First-principles data

[HSE06 hybrid DFT] lutetium gallium garnet [Ia-3d]: computed band gap = 5.19 eV [experiment: optical gap = 5.53 eV (295 K, absorption onset)]
[r2SCAN+rVV10] PdSbS [Pca2_1]: net magnetic moment = 0.00 μB per atom
[HSEsol] La2O2Te [I4/mmm]: volume = 21.6 Å³ per atom [experiment: volume = 22.13 Å³/atom (diffraction)]
[HSE06 hybrid DFT] LiAlO2 [I41/amd]: computed least direct gap = 8.37 eV, density = 3.54 g/cm³, energy above competing phases = 34 meV/atom [experiment: density = 3.51 g/cm³ (δ)]
[r2SCAN meta-GGA] TlIn18Sb5S36 [Pm], (100) surface (remark: may be polar): surface energy = 0.24 J/m²
[r2SCAN meta-GGA] WPt2 [Immm]: formation energy = -0.35 eV per atom
[r2SCAN meta-GGA] Y3Pd3Ga8 [Immm], (112) surface plane: work function = 3.88 eV
[r2SCAN meta-GGA] khatyrkite (copper dialuminide): spin polarisation of the current, negative for the minority spin = 0.00 %, lowest plasma frequency of any direction = 8.54 eV, highest plasma frequency of any direction = 9.09 eV, resistivity times mean free path = 7.9 10⁻¹⁶ Ω m², resistivity times mean free path, along the best axis = 6.9 10⁻¹⁶ Ω m², resistivity times mean free path, along the worst axis = 8.4 10⁻¹⁶ Ω m²
[r2SCAN meta-GGA] SrCaAlTaO6 [R3]: volume = 11.5 Å³ per atom
[r2SCAN+DMFT at 600 K with a fixed double counting] YFe4P2 [P42/mnm], double counting: fixed, kelvin: 600: magnetic ions' share of the states at the poorer edge of the gap by DMFT, taken as 0 if there is no gap or a wide band sets it = 0.00 %
[r2SCAN+rVV10] BiSc2O3F3 [P31m]: bulk modulus = 60 GPa
[r2SCAN+rVV10] NbTeSI2 [P-1]: computed least direct gap = 1.37 eV
[r2SCAN+rVV10] RaBaPt [P3m1]: volume = 46.0 Å³ per atom
[HSE06 hybrid DFT] NaZn3AlS5 [P2_12_12_1]: computed least direct gap = 3.84 eV
[r2SCAN meta-GGA] Be3AlN3 [R3m], interstitial H atom: change of the cell's net moment with one H atom added = 1 μB
[r2SCAN meta-GGA] CuAu-I ordered In0.5Ga0.5As [P-4m2], (112) surface plane: surface energy = 0.61 J/m²
[r2SCAN meta-GGA] Ni3GeSi5 [P3m1], (0001) surface: adsorption energy of CO by r2SCAN = -0.28 eV
[r2SCAN meta-GGA] Li2BaMgTe3 [C2/m], (13-1) surface plane: ionization potential = 4.81 eV
[HSE06 hybrid DFT] Tl6WO12 [R-3]: computed least direct gap = 1.36 eV
[r2SCAN meta-GGA] S6O17 [P1]: shear modulus = 5 GPa, Young's modulus = 13 GPa
[r2SCAN meta-GGA] Rb2Y3BO4N2 [R-3m]: volume = 16.1 Å³ per atom
[r2SCAN+rVV10] Ba7Ti8O24 [Pm-3m] (remark: the magnetic order is undecided): net magnetic moment = 0.05 μB per atom
[r2SCAN meta-GGA] LuNi3B2 [Cmmm]: net magnetic moment = 0.00 μB per atom
[r2SCAN+rVV10] SnMoO4F2 [P-1], without spin polarization: volume = 13.1 Å³ per atom